Calculated properties

[DFT (r2SCAN)] orthorhombic Sc4GeS3 (Cmmm, orthorhombic): formation energy per atom = -1.84 eV/atom
[DFT (r2SCAN)] half-Heusler ZrRhBi: formation energy per atom = -0.83 eV/atom
[DFT (r2SCAN)] orthorhombic PdCu5Ga2 (Pbam, orthorhombic): formation energy per atom = -0.19 eV/atom
[DFT (r2SCAN)] Zr3CuO (Cmcm): formation energy per atom = -1.28 eV/atom
[HSEsol] monoclinic NaSb (P2_1/c, monoclinic): formation energy per atom = -0.39 eV/atom [experimental value: formation enthalpy -66.2 kJ/mol (at 298 K)]
[HSE06+D3] orthorhombic P2S3 (Pnma, orthorhombic): formation energy per atom = -0.04 eV/atom [experimental value: P2S3 (phase not stated): formation enthalpy -19.2 kcal/mol (relative to white phosphorus)]
[DFT (r2SCAN)] orthorhombic LiCo3Ga4 (Pmmm, orthorhombic): formation energy per atom = -0.18 eV/atom
[DFT (r2SCAN)] tetragonal NdTeF (P4/nmm, tetragonal): formation energy per atom = -2.91 eV/atom